DFT-PBEsol predicts that Mg₂CaAs₂ (P3̄m1) has a computed minimum vertical band gap of 1.584 eV.
DFT-PBE predicts that Ni₂PCl (P3m1) has a magnetization M of 0.13 μB per atom.
DFT-PBEsol predicts that Mg2SnSiO6 (Cm) (remark: without LO-TO splitting) has a highest phonon wavenumber at q = 0 (without LO–TO splitting) of 940 cm-1.
MACE-MPA-0 (machine-learned potential) gives VW3MoC4N (Cm) (+2.25% uniaxial strain along [100], other dimensions held) a strain energy Es of 10.92 meV atom⁻¹ and a longitudinal stress in uniaxial tension (+) or compression (−) of 15.12 GPa.
MACE-MPA-0+D3(BJ) (machine-learned potential) predicts that NbCuO₃ (R3̄c) has an E_form of -1.94 eV per atom.
MACE-MPA-0 (machine-learned potential) gives NbSiC₂ (P3m1) a GH of 46.45 GPa, an E_VRH of 125.2 GPa, an elastic stiffness coefficient c11 of 237.5 GPa, an elastic stiffness coefficient c12 of 103.2 GPa, an elastic stiffness coefficient c13 of 111.9 GPa and an elastic stiffness coefficient c33 of 141.5 GPa.
DFT-PBE predicts that Ti2CSn MAX phase (P63/mmc) (+1.5% shear strain between [11-20] and [1-100]) has a strain energy Es of 0.864 meV atom⁻¹ and a τ of 1.259 GPa.
DFT-PBEsol gives PtNiAl3 (P3m1) (-1% biaxial strain in the (11-20) plane) an average DOS within approximately ±0.2 eV of the Fermi level of 0.209 states/eV per atom, a strain energy Es of 2.835 meV atom⁻¹ and an average in-plane stress (σxx + σyy)/2 (tensile > 0) of -3.122 GPa.
DFT-PBE predicts that 4H-silicon carbide (biaxial ε∥ = +1%, (0001) plane) has a lowest optical phonon frequency at Γ (imaginary shown as negative) of 190.8 cm-1 and a mean electronic dielectric constant ε∞ of 7.173. In experiments on unstrained SiC (4H, P63mc), the electronic permittivity is 6.78 (along c).
DFT-PBE predicts that CuInH₂O₂ (P4̄m2) (at 4 gigapascals) has an a of 4.772 Å, a unit-cell parameter c of 2.813 Å, a theoretical density of 5.505 g/cm3, an average nearest-neighbor distance ⟨dNN⟩ of 1.454 Å, a minimum first-shell coordination distance d_min of In of 2.393 Å and a longest In bond length in the first coordination shell of 2.902 Å.
DFT-PBEsol predicts that ordered KCl₀.₇₅Br₀.₂₅ (R3̄m) (biaxial ε∥ = +2%, (0001) plane) has a hole eff. mass (directional harmonic avg.) of 2.278 m_e, a strain energy Es of 1.894 meV atom⁻¹ and an average in-plane stress (σxx + σyy)/2 (tensile > 0) of 0.472 GPa.
DFT-PBEsol predicts that aktashite (Hg₃Cu₆As₄S₁₂) (uniaxial [0001] strain of -3%) has a volume of 19.6 A^3/atom. In experiments on unstrained Hg3Cu6As4S12 (R3), the volume is 20.43 Å³/atom (diffraction).
PBE+D3(BJ) predicts that B₆N₅As (Cm) has an average DOS within approximately ±0.4 eV of the Fermi level of 0.116 states/eV per atom.
DFT-PBE predicts that titanium dioxide (I4₁/amd) (keeping the HfO₂ lattice) has an average nearest-neighbor distance ⟨dNN⟩ of 2.080 Å and a mean bond length between the Ti site and its 6 nearest neighbours of 2.081 Å.
PET-OMat-S (machine-learned potential) predicts that ordered AlAs₀.₅Sb₀.₅ (P3m1) (uniaxial [11̄00] strain of +3%) has a lowest optical phonon frequency at Γ (imaginary shown as negative) of 57.30 cm-1.
DFT (LDA) predicts that AlGa₂InAs₄ (Cm) (remark: doubtful: it includes the strain energy of another functional's geometry) has an E_form of -0.30 eV per atom.
DFT-PBE predicts that PbCdTe2 (R3m) has a computed electronic band gap of 0.97 eV.
DFT-PBE predicts that Pd₃TiSi₃Ge (Pm) has an E_form of -0.45 eV per atom.
DFT (r2SCAN) gives double perovskite ReSr₂LiO₆ (Fm3̄m) a GH of 60.29 GPa, an E_VRH of 151.8 GPa, an elastic stiffness coefficient c11 of 163.7 GPa, an elastic stiffness coefficient c12 of 75.83 GPa and an elastic stiffness coefficient c44 of 74.51 GPa.
DFT-PBE gives AuCuBi (P4/nmm) a volume of 20.9 A^3/atom.
DFT-PBEsol predicts that tetragonal tungsten disilicide (I4/mmm) (uniaxial [001] strain of -2%) has an average DOS within approximately ±0.2 eV of the Fermi level of 0.079 states/eV per atom, a strain energy Es of 9.396 meV atom⁻¹ and a longitudinal stress in uniaxial tension (+) or compression (−) of -11.41 GPa.
DFT-PBE gives wurtzite aluminum nitride (P6₃mc) (uniaxial [112̄0] strain of +2%) a strain energy Es of 4.016 meV atom⁻¹ and a longitudinal stress in uniaxial tension (+) or compression (−) of 6.075 GPa.
PET-OMat-S (machine-learned potential) predicts that lithium chromium oxide (C2/m) (remark: doubtful) has a GH of 69.49 GPa, an E_VRH of 175.2 GPa, a Poisson's ratio (Hill) of 0.260, a speed of sound (longitudinal, polycrystalline) of 7.226 km/s, a transverse sound velocity vt of the polycrystalline aggregate of 4.113 km/s and a Debye temperature derived from elastic moduli of 649.8 K.
PBE+D3(BJ) predicts that BiAsSe₂Te (R3m) has an E_form of -0.16 eV per atom.